compound  symmetry  theory  result  lab value
PaBr4 (protactinium(IV) bromide)  I41/amd  DFT (PBEsol)  lattice constant a 8.762 Å; lattice constant c 7.923 Å; density 6.012 g/cm³; mean distance to the nearest neighbour 2.811 Å  a = 8.824, c = 7.957 Å (diffraction), density 5.9 g/cm³ (298 K)
Lu2YN3  Immm  SevenNet-0 (machine-learned potential)  formation energy -1.9 eV per atom  -